First-principles data

| Compound | Symmetry | Functional | Remark | Theoretical band gap [eV] | experimental value |
|---|---|---|---|---|---|
| RuScBa₃O₆ | R3̄c | HSE06 hybrid DFT | - | 1.82 | - |
| YNbO₈Se₂ | Cmce | r2SCAN meta-GGA | - | 2.79 | - |
| LiLa3Y3Al3Se14 | P3 | evGW0 | - | 3.75 | - |
| BiNbO4 | Pnna | r2SCANh | - | 4.30 | band gap 3.08 eV (powder, diffuse reflectance) |
| SrZnOS | P63mc | TASK | - | 4.19 | - |
| KAsP₂O₇ | P1̄ | r2SCAN meta-GGA | - | 5.12 | - |
| SnK₂Sb₂ | Ibam | r2SCAN+rVV10 | - | 0.66 | - |
| Y2Mo4O15 | P21/c | DD-r2SCANH with spin-orbit coupling | - | 6.21 | band gap 3.5 eV (monoclinic, powder, UV-vis diffuse reflectance) |
| Sb₂Te₂Se | P3̄m1 | r2SCAN+rVV10 | without spin-orbit coupling | 0.24 | Sb2Te2Se (alloy, R-3m): band gap 0.38 eV (4.2 K, infrared transmission) |
| TlGe2Te3 | P-31m | HSE06 hybrid DFT | - | 0.00 | - |
| In₂MgSe₃ | P3m1 | r2SCAN meta-GGA | - | 0.39 | - |
| SnMgAsP | I2₁2₁2₁ | HSE06 hybrid DFT | - | 1.66 | - |
| Ba2TaO4 | I4/mmm | r2SCAN meta-GGA | - | 0.00 | - |
| Na₂SbAsSe₄ | P1̄ | HSE06 hybrid DFT | - | 1.17 | - |
| Ag₃Ti₂CO₂ | R3̄m | DFT (PBEsol) | - | 0.00 | - |
| Ca₂MgC₃O₉ | P2₁2₁2₁ | DD-r2SCANH | - | 9.43 | - |
| W₂Ta₂Ba₃K₂O₁₅ | P3̄m1 | HSE06 hybrid DFT | - | 4.65 | - |
| Pr(SH)2Br | P21/m | r2SCAN meta-GGA | 4f levels left out | 2.93 | - |
| Ga₄As₃P | P4̄3m | HSE06 hybrid DFT | - | 1.61 | Ga4As3P (alloy, F-43m): band gap 1.72 eV (film, photoluminescence) |
| Ag₂CsAs | I4₁/amd | HSE06+D3 | - | 1.33 | - |
| Ga₂CaSi₂As₂ | P3̄m1 | r2SCAN+rVV10 | - | 0.53 | - |
| ZrHf₃O₈ | I4̄2m | DD-r2SCANH with spin-orbit coupling | - | 6.93 | - |
| Sc₃Gd₅O₁₂ | P2₁/c | HSE06 hybrid DFT | - | 6.01 | - |
| V₂PbBaO₇ | P2₁/c | HSE06 hybrid DFT | - | 4.32 | - |